Computed values

r2SCAN+D3(BJ) predicts that Ti2V2SSe7 in P3m1 has a total magnetic moment per atom of 0.2 μB per atom.
DFT (PBEsol) predicts that the calcium copper hafnium sulfide CaCu2HfS4 in I222 (at 3 GPa) has a reflectivity at 589 nm of 31.02 %, a real refractive index (589 nm) of 3.030, an extinction coefficient k at 589 nm of 1.153, a real refractive index (193 nm) of 1.669 and an extinction coefficient k at 193 nm of 1.957.
r2SCAN meta-GGA gives the francium silver copper telluride FrAg2CuTe2 in C2/m (remark: doubtful: it relaxed to a cell whose proportions differ from the given one's by over 8%) a hole eff. mass (directional harmonic avg.) of 0.554 m₀, an isotropic shear modulus μ (Hill approximation) of 6.11 GPa, a polycrystalline Young's modulus (Hill) of 15.89 GPa, a Hill-averaged Poisson ratio of 0.300 and a polycrystalline longitudinal sound velocity of 1.991 km s⁻¹.
GFN1-xTB (tight binding) predicts that the silver copper chloride AgCu2Cl4 in P-42m (at 1 GPa) has a cell volume per atom of 25 Å³/atom.
WC predicts that the Y-Fe-Sn compound YFe2Sn2 in I4/mmm (remark: doubtful: it includes the strain energy of another functional's geometry) has a ΔH_f of -0.1 eV atom⁻¹.
r2SCAN meta-GGA predicts that Mg2In3MnS8 in R-3m (at 0.5 GPa) has a relative volume change of -0.656 %.
r2SCAN meta-GGA predicts that Co4NiCu3 in R-3m (at 7.5 GPa) has a density of states within about 0.2 eV of the Fermi energy of 0.781 states/eV per atom, a spin polarisation in the vicinity of the Fermi level of -64.00 % and a largest on-site spin moment of 1.844 μB.
M06-2X predicts that C5H10N2O6 in P21 (at 4 GPa) has a calculated band-gap energy of 9.6 eV.
HSE06 hybrid DFT gives Ta2WGe2 in P4/mbm (+3% biaxial strain in the (001) plane) a density of states within about 0.2 eV of the Fermi energy of 0.458 states/eV per atom.
r2SCAN meta-GGA predicts that the cesium potassium silver antimonide Cs3K2AgSb2 in R-3m ((10-10) biaxial strain, ε = -1.2%) has a calculated band-gap energy of 1.6 eV.
MEAM (force field) gives the Fe-Co-Ni compound Fe3Co2Ni7 in C2 ((001) biaxial strain, ε = -1%) a cell volume per atom of 11 Å³/atom.
r2SCAN meta-GGA predicts that the strontium calcium zirconium oxide SrCaZr2O6 in I-42m (remark: doubtful: two programs disagree under PBEsol) has a ΔH_f of -3.6 eV atom⁻¹.
DFT-LDA gives TiW2Re4 in I4mm a density of states within about 0.2 eV of the Fermi energy of 0.822 states/eV per atom.
HSE06 hybrid DFT gives the Mn-Ru compound MnRu in Pm-3m (cell parameters taken from MnFe) a density of states within about 0.2 eV of the Fermi energy of 0.288 states/eV per atom, a spin polarisation in the vicinity of the Fermi level of 55.27 % and a largest on-site spin moment of 3.364 μB.
HSE06 hybrid DFT gives the Gd-Pt-Hg-Ga compound Gd4PtHg2Ga in Pmmm (-2.25% strain applied along the [010] axis) a cell volume per atom of 25 Å³/atom.
PET-OMat-S (machine-learned potential) gives chromium monosilicide in Pm-3m a cell volume per atom of 12 Å³/atom. Measurements on CrSi (P213) find a volume of 12.33 Å³/atom (diffraction).
HSE12+SOC predicts that the tin germanide Sn3Ge in I-42d has a calculated band-gap energy of 0.0 eV.
r2SCAN meta-GGA predicts that the scandium aluminum antimonide Sc2AlSb in Cmcm has a volumetric mass density of 4.191 g/cm3, an average nearest-neighbor distance of 2.816 Å, a lattice parameter a of 4.195 Å, a cell length b of 22.11 Å, a lattice constant c of 4.077 Å and a ⟨d_NN⟩ (Al site, 9-fold coordination) of 2.916 Å.
PET-OMat-S (machine-learned potential) gives Rh3Co4Ru in Cm a cell volume per atom of 12 Å³/atom.
PET-MAD-S 1.6 (machine-learned potential) predicts that Rb2Cd2PAs in P3m1 has a cell volume per atom of 34 Å³/atom.
DFT (PBEsol) gives CrN in I4/mmm (-3% uniaxial strain along [100], other dimensions held) a total magnetic moment per atom of 0.0 μB per atom.
PBEsol+SOC predicts that GdAgS2 in I41md has a total magnetic moment per atom of 1.7 μB per atom.
WC gives sodium antimony disulfide in P4/mmm a ΔH_f of -0.6 eV atom⁻¹.
SOGGA gives YTaN2O in Pmc21 a cell volume per atom of 13 Å³/atom.
DFT (PBEsol) predicts that the iridium aluminum oxide IrAlO4 in I41md (at 2.5 GPa) has a reflectivity at 589 nm of 24.77 %, a real refractive index (589 nm) of 2.264, an extinction coefficient k at 589 nm of 1.176, a real refractive index (193 nm) of 2.450 and an extinction coefficient k at 193 nm of 0.968.
DFT (PBEsol) predicts that Ba2Mg4Cu2ZnCd in P4mm has a lowest ω_opt(Γ) (< 0 if imaginary) of 29.32 cm^-1.
SevenNet-0 (machine-learned potential) gives Sc2NbSbO8 in Cmmm an isotropic shear modulus μ (Hill approximation) of 79.67 GPa, a polycrystalline Young's modulus (Hill) of 207.1 GPa, a Hill-averaged Poisson ratio of 0.300, a polycrystalline longitudinal sound velocity of 7.580 km s⁻¹, an isotropic aggregate V_S of 4.052 km s⁻¹ and an elastic Debye temperature θ_D of 583.2 K.
DFT (PBEsol) gives the yttrium scandium aluminum nitride YSc2AlN4 in C2/m ((010) biaxial strain, ε = +2%) an average electron effective mass of 0.28 m₀.
DFT (PBEsol) predicts that the Rh-Fe compound Rh4Fe in R-3m has a ΔH_f of 0.0 eV atom⁻¹.
rVV10 gives the aluminum telluride Al2Te5 in C2/c a ⟨d_NN⟩ (Al site, 4-fold coordination) of 2.695 Å.
DFT-LDA predicts that the magnesium vanadium nitride MgV3N in Pm-3m has a total magnetic moment per atom of 0.0 μB per atom.
r2SCAN meta-GGA predicts that the Fe-Ni-Ga compound Fe5Ni6Ga in C2/m has a ⟨d_NN⟩ (Ga site, 12-fold coordination) of 2.530 Å.